PtSbS (P213)
functional: DFT-PBE
ΔE_f: -0.40 eV atom⁻¹

C14 CrBe2, non-spin-polarized
functional: DFT (r2SCAN)
ΔE_f: -0.14 eV atom⁻¹

AgOsBr6 (R-3)
functional: r²SCAN+rVV10
ΔE_f: -0.27 eV atom⁻¹

Bi2Ge2Sb2Te5 (R-3m)
functional: DFT-PBE
ΔE_f: -0.12 eV atom⁻¹

K2RhTl (Fm-3m)
functional: DFT (r2SCAN)
ΔE_f: 0.57 eV atom⁻¹

TaVNi (Cmcm)
functional: DFT (r2SCAN)
ΔE_f: -0.20 eV atom⁻¹

Y2PtTl (P4/mmm)
functional: DFT (r2SCAN)
ΔE_f: -0.88 eV atom⁻¹

ilmenite cadmium metatitanate
functional: DFT (r2SCAN)
ΔE_f: -2.55 eV atom⁻¹
lab value: formation enthalpy = -2.551 eV/atom (298 K, Barin's thermochemical tables)

CsReON2 (Pbcm)
functional: DFT (r2SCAN)
ΔE_f: -0.85 eV atom⁻¹

CCPSe (CuCrP2Se6) (C2)
functional: r²SCAN+rVV10
ΔE_f: -0.34 eV atom⁻¹

BaCaThO4 (Pmc21)
functional: DFT (r2SCAN)
ΔE_f: -3.42 eV atom⁻¹

CoVF9 (P1)
functional: r²SCAN+U
ΔE_f: -2.25 eV atom⁻¹

NaBe4P3 (P4/mmm)
functional: r²SCAN+rVV10
ΔE_f: -0.41 eV atom⁻¹

Ba2Sn (Pnma)
functional: r²SCAN+rVV10
ΔE_f: -0.79 eV atom⁻¹

Ca3WO6 (P21/c)
functional: DFT-PBE
ΔE_f: -2.81 eV atom⁻¹
lab value: formation enthalpy = -2930.5 kJ/mol, or -3.0372 eV/atom (298 K)

KIrO4 (I41/a)
functional: DFT (r2SCAN)
ΔE_f: -0.93 eV atom⁻¹

LiVNi2Sb2 (R3m)
functional: DFT-PBEsol
ΔE_f: -0.38 eV atom⁻¹

PdGeF8 (C2/c)
functional: DFT-PBE
ΔE_f: -1.73 eV atom⁻¹

ZnCr2TeSe3 (R-3m)
functional: DFT (r2SCAN)
ΔE_f: -0.75 eV atom⁻¹

Co2(TeO3)Cl2 (P21/m)
functional: r²SCAN+U+rVV10
ΔE_f: -1.18 eV atom⁻¹

RbBi2CuSe3S (Cmcm)
functional: r²SCAN+rVV10
ΔE_f: -0.61 eV atom⁻¹

CsScHfO4 (P21/m)
functional: DFT (r2SCAN)
ΔE_f: -3.35 eV atom⁻¹

La2Re7 (R-3m)
functional: DFT (r2SCAN)
ΔE_f: 0.22 eV atom⁻¹

Ca2MnFeSn2 (P-4m2)
functional: DFT (r2SCAN)
ΔE_f: -0.39 eV atom⁻¹

Se6Br2Cl2 (P-1)
functional: r²SCAN+rVV10
ΔE_f: -0.15 eV atom⁻¹

BaCuBS3 (Pnma)
functional: DFT (r2SCAN)
ΔE_f: -1.09 eV atom⁻¹

Cs3OI (P63/mmc)
functional: r²SCAN+rVV10
ΔE_f: -1.50 eV atom⁻¹

dilithium oxalate (Li2C2O4) (P21/c)
functional: DFT (r2SCAN)
ΔE_f: -1.72 eV atom⁻¹
lab value: formation enthalpy = -1375 kJ/mol (powder, 298.15 K, solution calorimetry)

CsCuPdF5 (Imma)
functional: DFT (r2SCAN)
ΔE_f: -2.01 eV atom⁻¹

Al2GeO4(OH)2 (C2/c)
functional: DFT (r2SCAN)
ΔE_f: -2.31 eV atom⁻¹

zavaritskite (bismuthyl fluoride)
functional: DFT (r2SCAN)
ΔE_f: -1.94 eV atom⁻¹

Nb5Rh3C (P63/mcm)
functional: DFT (r2SCAN)
ΔE_f: -0.44 eV atom⁻¹